Simulation summary

When CeCo3B2 (P6/mmm) is calculated with r2SCAN+D3, the volume is 11 Å³/atom. In the lab, it shows a volume of 11.23 Å³/atom (diffraction).
We ran RPBE on D0a NbNi₃ and found that its volume is 13 Å³/atom. As measured, it has a volume of 12.32 Å³/atom (diffraction).
We ran vdW-DF2 on alpha-Na₂MoO₄ and found that its volume is 14 Å³/atom. As measured, Na2MoO4 (Fd-3m) has a volume of 13.50 Å³/atom (298 K, diffraction).
We ran HSEsol on Ag₂GeS₃ (Cmc2₁) and found that its volume is 22 Å³/atom. In the lab, it shows a volume of 22.06 Å³/atom (diffraction).
When CsCl-type YRh is calculated with vdW-DF3-opt2, the volume is 20 Å³/atom. When YRh (Pm-3m) is measured, the volume is 19.77 Å³/atom (diffraction).
When sulvanite Cu3NbS4 (P-43m) is calculated with r2SCANh, the volume is 21 Å³/atom. Experimentally, it has a volume of 20.80 Å³/atom (294 K, diffraction).
We ran rev-vdW-DF2 on CsBi₄Te₆ (C2/m) and found that its volume is 37 Å³/atom. In the lab, CsBi4Te6 (C2/m) shows a volume of 36.49 Å³/atom (293 K, diffraction).
When CaB4O7 (P21/c) is calculated with DFT-HSE06, the volume is 10 Å³/atom.